First-principles data

ordered Ga0.5Al0.5N (No. 166)
functional: PBE
calculated smallest direct gap: 2.896 eV

macedonite (TiPbO3), -2% biaxial strain in the (001) plane
functional: r²SCAN
calculated smallest direct gap: 3.287 eV

rocksalt BaS (No. 225), at 0.5 GPa
functional: PBEsol
calculated smallest direct gap: 2.102 eV
lab value: BaS (NaCl structure, Fm-3m) at ambient pressure: smallest direct gap = 3.94 eV (2 K, at X)

rocksalt BN
functional: PBEsol
calculated smallest direct gap: 5.858 eV
lab value: BN (hexagonal (layered), P63/mmc): smallest direct gap = 6.42 eV (film, 300 K, photocurrent excitation spectroscopy)

B2AsSb (No. 115)
functional: HSE06@PBE
calculated smallest direct gap: 1.449 eV

ordered Sc0.5In0.5N (No. 123), +1.2% shear strain between [001] and [110]
functional: PBE0
calculated smallest direct gap: 2.794 eV

Al3NP2 (P3m1), on the lattice of Ga3NP2
functional: SCAN
calculated smallest direct gap: 0.539 eV

YRbS2 (No. 166)
functional: HSE06@PBE
calculated smallest direct gap: 4.058 eV

wurtzite BP (No. 186)
functional: HSE06
calculated smallest direct gap: 3.635 eV
lab value: BP (F-43m): smallest direct gap = 4.25 eV (film, photo- and electroreflectance)

Al3P2As (P3m1)
functional: LDA
calculated smallest direct gap: 2.382 eV

Al2BP3 (No. 119), -1% uniaxial strain along [100]
functional: HSE06
calculated smallest direct gap: 1.716 eV

beta-Li3N (No. 194)
functional: GW (G0W0 from PBE)
calculated smallest direct gap: 3.166 eV

CaH2 (Fm-3m)
functional: r2SCANh
calculated smallest direct gap: 4.173 eV

cubic CdSe (No. 216)
functional: PBEsol
calculated smallest direct gap: 0.444 eV
lab value: band gap = 1.7 eV (sphalerite, 300 K, direct)

ordered Ga0.5Al1.5NAs (No. 115)
functional: PBEsol
calculated smallest direct gap: 0.609 eV

vacancy-ordered double perovskite PtRb2Cl6
functional: HSE06
calculated smallest direct gap: 3.258 eV

ordered AlP0.5As0.5 (No. 156), +3.6% biaxial strain in the (0001) plane, other dimensions held
functional: GW (G0W0 from PBE)
calculated smallest direct gap: 2.236 eV

AlBNP (No. 156)
functional: GW (G0W0 from PBE)
calculated smallest direct gap: 2.364 eV

Mg2BaAs2 (No. 164), on the lattice of BaMg2Sb2
functional: PBE0@PBE
calculated smallest direct gap: 2.061 eV

GaScYN3 (No. 156), on the lattice of YScInN3
functional: PBE+SOC
calculated smallest direct gap: 1.881 eV

CsCl-type CsBr (Pm-3m), at 8 GPa
functional: PBE0
calculated smallest direct gap: 6.041 eV
lab value: CsBr (Pm-3m) at ambient pressure: band gap = 7.3 eV

Pb2SnS2Se (P-3m1)
functional: SCAN
remark: doubtful: the gap is so narrow that the bands may be crossed or inverted
calculated smallest direct gap: 0.106 eV

marcasite-type FeSe2 (Pnnm), +1.2% biaxial strain in the (100) plane
functional: GW (G0W0 from PBE)
calculated smallest direct gap: 0.809 eV

half-Heusler FeNbSb
functional: HSE06
calculated smallest direct gap: 2.137 eV

CuAu-I Ga0.5Al0.5As
functional: HSE06@PBE
calculated smallest direct gap: 1.827 eV

In3GaAs4 (P-4m2), on the lattice of In3GaP4
functional: HSEsol
calculated smallest direct gap: 1.133 eV
lab value: unstrained In0.75Ga0.25As (alloy, F-43m): band gap = 0.57 eV (12 K, band-to-band photoluminescence peak)

wurtzite ZnS (P63mc), +1% biaxial strain in the (0001) plane
functional: PBEsol
calculated smallest direct gap: 2.146 eV
lab value: unstrained ZnS (2H, P63mc): band gap = 3.91 eV (2 K, gap at Gamma)

B3As2Bi (P3m1), on the lattice of B3As2Sb
functional: HSE06
calculated smallest direct gap: 1.591 eV

LiAsH6 (R-3)
functional: r²SCAN
calculated smallest direct gap: 1.007 eV

Al2BAs3 (P3m1), +3.6% shear strain between [1-100] and [0001]
functional: HSE06@PBE
calculated smallest direct gap: 1.119 eV

CdTe, at 2 GPa
functional: PBE0
calculated smallest direct gap: 2.259 eV
lab value: CdTe (F-43m) at ambient pressure: band gap = 1.45 eV (bulk)

CuAu-ordered InGaP2 (P-4m2), +3% biaxial strain in the (001) plane
functional: rev-vdW-DF2
calculated smallest direct gap: 0.559 eV
lab value: unstrained InGaP2 (alloy, F-43m): band gap = 1.9 eV (295 K)